DFT results

Compound, Symmetry, Case, measured, Method, Remark, Bulk modulus [GPa]
Ge3N4, I-43d, -, "Ge3N4 (Fd-3m): bulk modulus 295 GPa (powder, high-pressure equation of state)", MACE-MPA-0 (machine-learned potential), -, 180
Ga6P2AsSb3, Pm, -, -, PET-MAD-S 1.6 (machine-learned potential), -, 59
rock-salt YN, Fm-3m, -, -, DFT (PBEsol), -, 171
Ag, Fm-3m, -, "bulk modulus 103.8 GPa (300 K, adiabatic)", DFT (PBEsol), doubtful, 119
Sn2SSe, P4/mmm, on the lattice of Cd2SSe, -, DFT (PBEsol), -, 113
CuScOSe, Pmm2, -, -, DFT (PBE), -, 83
Cu, Fm-3m, -, bulk modulus 140 GPa (fcc), DFT (PBEsol), doubtful, 181
Y3AlN4, R-3m, -, -, SevenNet-0 (machine-learned potential), -, 173
Janus SnSSe, P3m1, -, -, PBE+D3(BJ), -, 35
Nb, Im-3m, -, "bulk modulus 170.3 GPa (bcc, polycrystal, 298 K)", r2SCAN meta-GGA, -, 174
AlGa2P3, I-4m2, -, -, DFT (PBEsol), -, 86
NiMnCoFe, Pmmm, -, -, PET-OMat-S (machine-learned potential), -, 115
Al4Te2SeS, P3m1, -, -, PBE+D3(BJ), -, 29
zinc-blende AlP, F-43m, -, bulk modulus 95 GPa, GFN1-xTB (tight binding), -, 70
AlSc3N, Pm-3m, -, -, DFT (PBE), -, 109
InGa2Sb3, P3m1, -, -, PET-MAD-S 1.6 (machine-learned potential), -, 45
RuCd2Al, Pm, -, -, MACE-MPA-0 (machine-learned potential), -, 56
CoRu, Cmcm, -, -, DFT (PBEsol), -, 318
Zn7CdS6Te2, P3m1, -, -, PET-OMAD-S (machine-learned potential), -, 64
wurtzite CdSe, P63mc, -, bulk modulus 53 GPa, PBE+D3, -, 49
MgPb3S4, R-3m, -, -, PET-MAD-S 1.6 (machine-learned potential), -, 60
FeCuI4, Cm, -, -, DFT-LDA, doubtful, 28
NbTaCu2O6, R-3, -, -, MACE-MPA-0 (machine-learned potential), -, 199
c-ZrO2, -, -, "ZrO2 (cubic, Fm-3m): bulk modulus 239 GPa (film, nanostructure, nanocrystalline, 5-10 nm grains, stabilizer-free, derived from indentation, nanoindentation)", PET-OMat-S (machine-learned potential), -, 236
HgPbTe2, P4/mmm, at the lattice parameters of CdHgTe2, -, MACE-MPA-0 (machine-learned potential), -, 61
RbNbO3, Pm-3m, -, -, MACE-MPA-0 (machine-learned potential), -, 161
CuCo5, P-3m1, -, -, MEAM (force field), -, 194
Ag3Cu4Al3, P3m1, -, -, EAM (force field), -, 111
Ti4CdAlC2, P-6m2, -, -, MACE-MPA-0 (machine-learned potential), -, 124
Al2Ga2SiO8, C2/m, -, -, DFT (PBEsol), -, 184
CuCdCa2S4, P4/mmm, -, -, PET-OMAD-S (machine-learned potential), -, 70
TaScO4, Pnc2, -, -, r2SCAN+rVV10, -, 189